DFT results

Crystal & Symmetry & Case & Method & Remark & Volume [Å³ per atom] & measured \\
\hline
BaAgNiAl5 & C2 & - & DFT (r2SCAN) & - & 19.4 & - \\
tetragonal CuAl3As2Se2 & No. 115 & - & DFT (LDA) & - & 21.6 & - \\
cubic calcium copper antimonide (CaCu4Sb12) & No. 204 & - & PET-OMat-S (machine-learned potential) & - & 25.5 & - \\
tetragonal rubidium copper germanide (RbCuGe2) & No. 131 & - & MACE-MPA-0 (machine-learned potential) & - & 44.5 & - \\
tetragonal copper aluminum selenide (CuAlSe2) & No. 84 & - & PET-OMat-S (machine-learned potential) & - & 27.5 & CuAlSe2 (I-42d): volume 21.54 Å³/atom (diffraction) \\
cubic RaCaScNbO6 & No. 216 & - & LAK & - & 14.1 & - \\
triclinic C15H10O2 & No. 2 & at 0.5 GPa & rVV10 & doubtful: the cell isn't fully relaxed & 9.0 & C15H10O2 (P-1) at ambient pressure: volume 9.78 Å³/atom (296 K, diffraction) \\
rhombohedral magnesium zinc oxide (Mg4Zn3O7) & No. 166 & ordering with R-3m symmetry, 29% of pairs unlike & DFT (r2SCAN) & - & 9.5 & - \\